Computed values

1. β-NaS in P63/mmc, started as P63/mmc: DFT-PBE a-axis lattice constant 4.507 Å, c lattice constant 10.28 Å, crystallographic density Dx 2.022 g/cm³, average nearest-neighbor distance 2.538 Å, minimum distance from Na to any other atom 2.819 Å [experiment: a = 4.494, c = 10.228 Å (X-ray rotation and powder photographs), density 2.05 g/cm³ (β, Li2O2 type)]